According to DFT (PBEsol), BaHfIr6Si4 (#191) has a volume of 16.2 Å³ per atom.
At the DFT (r2SCAN) level, NiCu7 (#12) (remark: doubtful: it includes the strain energy of another functional's geometry) shows an energy of formation of 0.01 eV per atom.
At the DFT (PBEsol) level, Cd2ZnS3 (#156) shows a calculated smallest direct gap of 1.144 eV.
At the DFT (PBEsol) level, an ultrathin sheet of WTe2 shows a lattice constant a of 3.488 Å, a mean distance to the nearest neighbour of 2.708 Å, a height between the outermost atoms of 3.622 Å, a shortest distance from W to its first shell of neighbours of 2.708 Å and a longest distance from W to its first shell of neighbours of 2.708 Å.
According to DFT (r2SCAN), ordered Sn0.25Si0.75O2 (#12) has a calculated smallest direct gap of 4.323 eV.
At the DFT (PBEsol) level, Cu2GaScO4 (#164) (+5.4% [11-20]/[0001] shear strain) shows a calculated smallest direct gap of 1.525 eV.
According to PBE0@PBE, ordered SrHf0.5Zr0.5O3 (#123) (under 4 GPa pressure) has a calculated band gap of 6.12 eV.
According to HSE06@PBE, Hf3ZrO8 (P1) (-0.75% biaxial strain in the (001) plane) has a calculated band gap of 6.13 eV.
At the DFT (PBEsol) level, Ti4CN2 (I4/mmm) shows an energy of formation of -1.43 eV per atom.
According to MACE-MPA-0 (machine-learned potential), Hf2NS (#25) has a bulk modulus of 184 GPa.
At the DFT (PBE) level, Ta3VO8 (#10) (-2% equibiaxial strain in (001)) shows a density of states within about 0.4 eV of the Fermi level of 0.399 states/eV per atom, a spin polarisation near the Fermi level of 35.36 %, a largest spin moment on one atom of 1.942 μB and a mean in-plane stress, positive in tension of -4.899 GPa.
At the DFT-LDA level, Nb2Mo4IrPt (#6) (uniaxial strain ε = +1.6% along [010]) shows a density of states within about 0.2 eV of the Fermi level of 1.150 states/eV per atom, an energy relative to the unstrained cell of 5.234 meV/atom and a uniaxial stress, positive in tension of 6.680 GPa.
According to DFT (PBEsol), ordered Mg0.25Cd0.5Zn0.25Te (#156) has a bulk modulus of 41 GPa.
According to PET-OMat-S+D3(BJ) (machine-learned potential), ordered InSe0.5S0.5 (#186) has a lowest optical phonon at the zone centre (negative if imaginary) of 18.57 cm⁻¹.
At the MACE-MPA-0 (machine-learned potential) level, Cd3SSe2 (#8) (uniaxial strain ε = -0.5% along [001]) shows an energy relative to the unstrained cell of 0.129 meV/atom and a uniaxial stress, positive in tension of -0.288 GPa.
According to DFT (r2SCAN), In2AlAs3 (#119) (uniaxial strain ε = -3% along [110]) has an energy relative to the unstrained cell of 4.358 meV/atom and a uniaxial stress, positive in tension of -1.683 GPa.
At the r2SCAN+rVV10 level, TaWMo2Si8 (#35) (under 1.5 GPa pressure) shows a calculated band gap of 0.00 eV.
According to rev-vdW-DF2, ordered AlSe0.5S0.5 (#187) has a volume of 23.6 Å³ per atom.
At the r2SCAN+rVV10 level, L12 TaCo3 (#221) shows a calculated band gap of 0.00 eV.
According to DFT (PBE), 19H-SiC (+1.2% equibiaxial strain in (0001)) has a mean electron mass of 0.40 electron masses. Experimentally, unstrained SiC (phase not stated) has an electron mass of 0.6 m_e (mean value).
According to DFT (PBEsol), HgZnSeTe (P3m1) (on the lattice of CdZnSeTe) (remark: without LO-TO splitting) has a top optical phonon of 178 cm⁻¹.
According to PET-OMat-S (machine-learned potential), ScF3 (R-3c) has a volume of 16.8 Å³ per atom. In the lab, ScF3 (Pm-3m) shows a volume of 16.15 Å³/atom (300 K, diffraction).
At the DFT (PBEsol) level, NbMo (#221) shows a density of states within about 0.2 eV of the Fermi level of 0.584 states/eV per atom, a mean Fermi velocity of 8.494 10⁵ m/s, a Drude plasma energy (mean over directions) of 8.489 eV and a resistivity times mean free path, ρλ (mean over directions) of 6.223 10⁻¹⁶ Ω m².
According to PW91, PdPt3SiGe3 (#6) (+1.6% equibiaxial strain in (010)) has a density of states within about 0.2 eV of the Fermi level of 0.259 states/eV per atom.